Simulation summary

formula & symmetry & system & theory & remark & result & experimental value \\
\hline
CrTiCN & Cm & +3.6% uniaxial strain along [010] & PBE & - & longest center-to-vertex distance in the C coordination polyhedron 2.158 angstrom; average lateral strain -0.743 % & - \\
TiMo3 & R-3m, no. 166 & - & PET-OMAD-S (machine-learned potential) & - & average volume per atom 15.3 Å³ per atom & - \\
NbGe2 (niobium digermanide) & I4/mmm, no. 139 & - & PET-MAD-S 1.6 (machine-learned potential) & - & formation energy -0.22 eV/atom & NbGe2 (hexagonal, P6222): formation enthalpy -87.1 kJ/mol (298 K, derived from disproportionation temperature and thermodynamic data) \\
GaB4N3P2 & R3m & +1% biaxial strain in the (0001) plane & PBEsol & - & average volume per atom 9.5 Å³ per atom & - \\
Sc4GaAlAs6 & P3m1 & - & MACE-MPA-0 (machine-learned potential) & - & elastic modulus C44 11.22 GPa & - \\
ordered Hf0.5Zr0.5O2 & Pmmn, no. 59 & +3% [010] uniaxial strain & HSE06@PBE & - & theoretical band-gap energy 6.09 eV & - \\
HfTiO4 & C2/m & +1.5% biaxial strain in the (001) plane & PBEsol & - & theoretical band-gap energy 3.30 eV & HfTiO4 (orthorhombic, Pbcn): optical gap 3.42 eV (nanostructure, nanocrystalline sputtered film, allowed indirect transition, optical transmission) \\
TaPd5 & F-43m, no. 216 & - & MACE-MPA-0 (machine-learned potential) & - & formation energy -0.07 eV/atom & - \\
Ca3Cu2FeO6 & P4/mmm & +1.5% biaxial strain in the (001) plane, other dimensions held & PET-OMat-S (machine-learned potential) & - & E_strain 6.012 meV/atom; mean in-plane stress σ∥ (positive = tensile) 5.172 GPa & - \\
LiBiSn2O6 & R3 & at 8 GPa & PBEsol & - & average volume per atom 11.9 Å³ per atom & - \\
SnSb2Te4 & - & 2D sheet & PBEsol & - & wavenumber of the lowest-lying optical phonon at the Brillouin zone centre (negative if imaginary) 32.68 cm⁻¹ & - \\
W3Ta5 & P2/m & +4.5% shear strain between [001] and [010] & PBE & - & electronic density of states near the Fermi level (within about 0.2 eV) 0.787 states/eV per atom; E_strain 8.800 meV/atom; shearing stress 3.556 GPa & - \\
KH2N & I-4, no. 82 & at a pressure of 2 GPa & optB88-vdW & doubtful: it relaxed to a cell whose proportions differ from the given one's by over 8% & conduction-band effective mass 0.51 m_e & - \\
W3CrO12 & Pmm2, no. 25 & - & r2SCAN & - & average volume per atom 13.6 Å³ per atom & - \\
TiTaSiGe & Pmmm, no. 47 & - & AM05 & - & electronic density of states near the Fermi level (within about 0.2 eV) 0.534 states/eV per atom & - \\
enargite (Cu3AsS4) & - & (001) biaxial strain, ε = +0.8% & r2SCAN & - & average volume per atom 18.3 Å³ per atom & unstrained Cu3AsS4 (Pmn21): volume 18.46 Å³/atom (diffraction) \\
Pb2SnTiO6 & R3m, no. 160 & - & HSE06 & doubtful: the step to a band edge, which was taken from another method's bands, may not hold here & theoretical band-gap energy 4.10 eV & - \\
ordered W0.5Mo0.5O3 & - & 2D sheet, +1.5% uniaxial strain along the shortest lattice vector & PBEsol+U & doubtful & valence band maximum below the vacuum level 8.15 eV & - \\
TiW2AlCo8 & P3m1, no. 156 & - & SevenNet-l3i5 (machine-learned potential) & without LO-TO splitting & maximum zone-center phonon frequency (no LO-TO splitting) 400 cm⁻¹ & - \\
NiAs-type titanium monosulphide & - & +0.5% [0001] uniaxial strain & PBE & - & cell length a 3.253 angstrom; lattice constant c 6.496 angstrom; theoretical density 4.459 g/cm^3; average nearest-neighbor distance 2.483 angstrom; shortest Ti nearest-neighbour distance 2.483 angstrom; longest center-to-vertex distance in the Ti coordination polyhedron 2.483 angstrom & unstrained TiS (NiAs type, P63/mmc): a = 3.299, c = 6.38 Å (298 K); unstrained TiS (P63/mmc): density 4.46 g/cm³ \\
ordered Zn0.8Hg0.2S & I-4m2, no. 119 & - & LDA & - & elastic modulus C13 71.48 GPa; elastic modulus C33 110.9 GPa; elastic modulus C44 35.56 GPa; Hill-averaged Poisson ratio 0.349; isotropic aggregate VP 4.811 km s⁻¹; speed of sound (shear waves, polycrystal) 2.317 km s⁻¹ & - \\
V2WMoTe8 & P3m1, no. 156 & - & PBE & doubtful: it includes the strain energy of another functional's geometry & formation energy -0.24 eV/atom & - \\
CdZnGa4O8 & F-43m, no. 216 & (110) biaxial strain, ε = -2.4% & SevenNet-l3i5 (machine-learned potential) & - & E_strain 11.04 meV/atom; mean in-plane stress σ∥ (positive = tensile) -6.480 GPa & - \\
YAgO2 & P63/mmc, no. 194 & (0001) biaxial strain, ε = +3.6% & PET-OMAD-S+D3(BJ) (machine-learned potential) & - & average volume per atom 16.6 Å³ per atom & - \\
ScI3 (scandium(III) iodide) & P-31m, no. 162 & - & LDA & - & elastic modulus C33 24.33 GPa; elastic modulus C44 5.50 GPa; Hill-averaged Poisson ratio 0.238 & - \\
YAg2 & I4/mmm, no. 139 & under +0.75% shear between [110] and [001] & MACE-MPA-0 (machine-learned potential) & - & wavenumber of the lowest-lying optical phonon at the Brillouin zone centre (negative if imaginary) 95.46 cm⁻¹ & - \\
zinc-blende gallium monoarsenide & F-43m, no. 216 & - & PBEsol & - & G_VRH 43.19 GPa; Hill-averaged Young's modulus 107.3 GPa; elastic modulus C11 109.5 GPa; elastic modulus C12 49.35 GPa; elastic modulus C44 55.03 GPa & shear modulus 48.7 GPa, Young's modulus 117 GPa, C11 118 GPa (293 K), C12 53.8 GPa (zinc blende, 300 K), C44 58.9 GPa (single crystal) \\
Pd3Ni5Ge2Si2 & P3m1, no. 156 & - & PBE & - & electronic density of states near the Fermi level (within about 0.4 eV) 0.467 states/eV per atom & - \\
CuSn2ZnO4 & P4mm, no. 99 & - & PBE+D3(BJ) & - & average volume per atom 14.5 Å³ per atom & - \\
Pb4ZnSnTe6 & P-3m1 & - & PBE & - & formation energy -0.33 eV/atom & - \\
In3Ga5Se6S2 & P3m1, no. 156 & (0001) biaxial strain, ε = +1% & rev-vdW-DF2 & - & average volume per atom 26.4 Å³ per atom & - \\
MgAl2HfO6 & P4/mmm & - & PBEsol & - & theoretical density 6.207 g/cm^3; average nearest-neighbor distance 1.947 angstrom; cell length a 3.592 angstrom; lattice constant c 7.313 angstrom; ⟨dNN⟩ (Mg site, 12-fold coordination) 2.657 angstrom & - \\